Calculated properties

In experiments on BN (F-43m) at ambient pressure, the volume is 5.91 Å³/atom (diffraction). With PET-OMat-S (machine-learned potential), we obtain for zinc-blende boron nitride (under an applied pressure of 8 GPa) a volume of 5.8 Å³/atom.
Calculations on α-KHF2 (I4/mcm) with PET-OMAD-S (machine-learned potential) yield a shear modulus (Hill average) of 13.82 GPa, a Young's modulus (Hill average) of 35.58 GPa, an elastic constant C11 of 50.54 GPa, an elastic constant C12 of 25.59 GPa, an elastic constant C13 of 13.51 GPa and an elastic constant C33 of 46.80 GPa.